Simulation summary

According to revTPSS, AsSbSr3 (space group #221) (under 1 GPa pressure) has an electron band mass of 0.05 m₀.

According to PBEsol, CuMo9NiPt (space group #99) (biaxial ε_∥ = +1.6%, (001) plane) has a volume per atom of 14.6 Å³ per atom.

At the PET-OMAD-S (machine-learned potential) level, Ga2Al3N4As (space group R3m) shows a heat of formation of -0.72 eV atom⁻¹.

According to PBE+U, NaLaTi2O6 (space group P4/mmm) (remark: doubtful) has an electron band mass of 0.72 m₀.

At the PBEsol level, AgZr2 (space group #139) (under 1.5 GPa pressure) shows a product of resistivity and electron mean free path in the ab plane of 13.97 10⁻¹⁶ Ω m² and a ρλ along the c-axis of 12.19 10⁻¹⁶ Ω m².

According to SCAN, InSbTe3 (space group P-1) has a density of states within about 0.4 eV of the Fermi energy of 0.267 states/eV per atom.

At the PET-OMat-S (machine-learned potential) level, Li2NiW2O8 (space group P-1) (-1% biaxial strain in the (010) plane) shows a volume per atom of 10.7 Å³ per atom. Measurements on unstrained Li2NiW2O8 (P-1) find a volume of 10.34 Å³/atom (diffraction).

According to r2SCAN, NiAs-type BiNi (uniaxially strained by +1% along [0001]) has a lowest q = 0 optical phonon frequency ν_opt (minus sign if imaginary) of 92.79 1/cm.

At the r2SCAN level, rock-salt AlN (biaxial ε_∥ = -2%, (111) plane) shows a strain energy E_s of 16.70 meV/atom and an average in-plane stress (σ_xx + σ_yy)/2 (tensile > 0) of -16.90 GPa.

According to r2SCAN, LaLuO8Ta2 (space group #3) has a hole effective mass m_h* harmonically averaged over directions of 3.073 m₀.

According to PBE+D3, wurtzite MgTe (under 3 GPa pressure) has a calculated minimum vertical band gap of 2.867 eV. As measured, MgTe (β, wurtzite, P63mc) at ambient pressure has a band gap of 3.49 eV (direct).

At the SevenNet-0 (machine-learned potential) level, ScZn2Ge (space group P4/mmm) shows an elastic stiffness constant C44 of 18.12 GPa, a Poisson's ratio (Hill) of 0.393, a v_L (polycrystal) of 4.425 km s⁻¹, a polycrystalline shear wave velocity of 1.860 km s⁻¹ and an elastic Debye temperature θ_D of 243.9 K.

At the PBEsol level, perovskite CdCsF3 (biaxial ε_∥ = -1%, (001) plane) shows a strain energy E_s of 1.824 meV/atom and an average in-plane stress (σ_xx + σ_yy)/2 (tensile > 0) of -1.333 GPa.

At the r2SCAN level, In4AlP2Sb3 (space group Imm2) (+1% biaxial strain in the (001) plane, other dimensions held) shows a mean nearest-neighbor separation of 2.679 angstrom, a shortest Al nearest-neighbour distance of 2.506 angstrom and a longest Al bond length in the first coordination shell of 2.684 angstrom.

At the AM05 level, rock-salt BaSe shows a calculated band gap of 1.96 eV. Measurements on BaSe (Fm-3m) find a band gap of 3.58 eV.

According to PBE+U, CaYCo4O7 (space group C2) has a lattice parameter along the a axis of 8.717 angstrom, a b-axis lattice constant of 8.785 angstrom, a lattice parameter c of 6.144 angstrom and an angle between the a and c axes of the conventional cell of 134.5 °.